Q: What does optB88-vdW give for UB₄ (No. 127)?
A: The lattice constant a is 7.034 Å and the lattice constant c is 3.965 Å.
Experiment gives it a = 7.07, c = 3.97 Å (tetragonal).

Q: What does SCAN give for AlB2-type TbB₂?
A: The lattice constant a is 3.284 Å and the lattice constant c is 3.888 Å.
In the lab, it shows a = 3.296, c = 3.889 Å (diffraction).

Q: What does revPBE give for MnP-type PtSi?
A: The lattice constant a is 5.675 Å, the lattice constant b is 3.646 Å and the lattice constant c is 6.012 Å.
Measurements on PtSi (Pnma) find a = 5.595, b = 3.603, c = 5.932 Å (diffraction, on the paper's own axes).

Q: What does LAK give for CsBi₃Se₅ (No. 62)?
A: The lattice constant a is 23.064 Å, the lattice constant b is 4.271 Å and the lattice constant c is 12.791 Å.
Measurements on it find a = 22.74, b = 4.171, c = 12.472 Å (293 K, diffraction, on the paper's own axes).

Q: What does RPBE give for orthorhombic KCN (No. 59)?
A: The lattice constant a is 4.402 Å, the lattice constant b is 6.487 Å and the lattice constant c is 5.449 Å.
Experimentally, KCN (Pmmn) has a = 4.2 Å (neutron diffraction, on the paper's own axes).

Task: estimate the revPBE result for Ba₂YInSe₅ (No. 36).
Answer: lattice constant a 4.336 Å, lattice constant b 19.445 Å and lattice constant c 13.639 Å
Experimentally, it has a = 4.252, b = 18.74, c = 13.271 Å (153 K, diffraction, on the paper's own axes).

Q: What does SCAN give for CeRu₂Si₂ (No. 139)?
A: The lattice constant a is 4.180 Å and the lattice constant c is 9.630 Å.
Experiment gives CeRu2Si2 (I4/mmm) a = 4.19, c = 9.78 Å.

Q: What does r²SCAN give for B11 TiAg?
A: The lattice constant a is 2.898 Å and the lattice constant c is 8.160 Å.
In the lab, it shows a = 2.903 Å.